{"compound": "tetragonal ordered Hg0.5Zn0.5Se", "space_group": "P-4m2", "system": "under 6 GPa", "method": "PBEsol", "remark": "doubtful: the gap is so narrow that the bands may be crossed or inverted", "computed lowest direct band-gap energy E_dir [eV]": 0.081}
{"compound": "tetragonal lanthanum orthotantalate", "space_group": "I4_1/a", "system": "ε_biax = +2.4% in the (001) plane", "lab value": "unstrained LaTaO4 (P21/c): highest zone-centre phonon 832 cm⁻¹ (polycrystal, 97.5% dense, infrared reflectivity fit)", "method": "PBEsol", "remark": "without LO-TO splitting", "highest Γ-point phonon frequency [1/cm]": 795}